Simulation summary

In experiments on Ga (Cmcm) at ambient pressure, the volume is 18.63 Å³/atom (220 K, diffraction). Within DFT (PBEsol), Ga (elemental gallium) [R-3m] (at 2 gigapascals) is found to have a cell volume per atom of 21.2 Å³ per atom. Within CHGNet 0.3.0 (machine-learned potential), Zn4O3S [I-42m] is found to have a cell volume per atom of 14.2 Å³ per atom. CoPt3Al4 [R3] was studied in EAM (force field), where its cell volume per atom equals 14.8 Å³ per atom. Within DFT (r2SCAN), GaB2P2Sb [P3m1] (at 20 GPa) is found to have a cell volume per atom of 14.5 Å³ per atom. Zr2Hf3Sc [P-62m] was studied in MACE-MPA-0 (machine-learned potential), where its cell volume per atom equals 22.8 Å³ per atom. Within DFT (r2SCAN), CoPtSr2Si2 [P-4m2] is found to have a cell volume per atom of 23.9 Å³ per atom. Within DFT (r2SCAN), KRb2TeH [P4/mmm] (+1% uniaxial strain parallel to [100]) is found to have a cell volume per atom of 34.0 Å³ per atom. Within SevenNet-l3i5 (machine-learned potential), Ni5Ti [Cmmm] is found to have a cell volume per atom of 11.4 Å³ per atom. Ta3NbW2 [P4/mmm] was studied in MS-PBEl, where its cell volume per atom equals 17.0 Å³ per atom. Within PET-OMAD-S (machine-learned potential), SrAs2Se2S2 [P1] is found to have a cell volume per atom of 26.6 Å³ per atom. MoTa2NbB4 [Amm2] was studied in MS-PBEl, where its cell volume per atom equals 11.0 Å³ per atom. IrSr2H5 [I4mm] was studied in PET-OMAD-S (machine-learned potential), where its cell volume per atom equals 13.4 Å³ per atom. Within PET-OMat-S (machine-learned potential), ZnMg3O4 [Imm2] (at 12 gigapascals) is found to have a cell volume per atom of 10.6 Å³ per atom. Pt5W [P-62m] (+3% uniaxial strain parallel to [1-100]) was studied in DFT (PBEsol), where its cell volume per atom equals 15.2 Å³ per atom. BaAu2Sn [R-3m] was studied in r2SCAN+SOC, where its cell volume per atom equals 27.7 Å³ per atom. Within r2SCAN+rVV10, NiInO2 [C2/m] is found to have a cell volume per atom of 12.0 Å³ per atom. Cu2Nb [P6/mmm] (at 12 gigapascals) was studied in DFT (r2SCAN), where its cell volume per atom equals 12.8 Å³ per atom. Within WC, AlAuZr [F-43m] (-1% (001) biaxial strain) is found to have a cell volume per atom of 20.2 Å³ per atom. GaMnSi [I4/mmm] (-1% (001) biaxial strain) was studied in hybrid DFT (HSE06), where its cell volume per atom equals 12.9 Å³ per atom. YK2O6I [Fm-3m] (+3% (001) biaxial strain) was studied in r2SCAN+rVV10, where its cell volume per atom equals 14.4 Å³ per atom. TlAlPAs [R3m] was studied in SCAN+rVV10, where its cell volume per atom equals 24.6 Å³ per atom. Li2CsCl2I [P21/m] was studied in DFT (r2SCAN), where its cell volume per atom equals 31.7 Å³ per atom. Within PBEsol+D3(BJ), SnInTlZnP4 [I-4] is found to have a cell volume per atom of 23.4 Å³ per atom. Within PET-OMat-S (machine-learned potential), Au2CsPSe4 [I222] (at 1.5 gigapascals) is found to have a cell volume per atom of 30.0 Å³ per atom.